Simulation summary

In experiments on SnO2 (Pbcn), the band gap is 3.74 eV (film, optical transmission). With revPBE+D3(BJ), we obtain for the α-PbO2-type SnO2(010) surface (slab thickness = 5.8 Å) a calculated minimum direct band gap of 1.209 eV.
Calculations on the monoclinic GeHfO4(010) surface [P21/m] (slab thickness = 3.9 Å) with HSE06@PBE yield a calculated minimum direct band gap of 6.304 eV.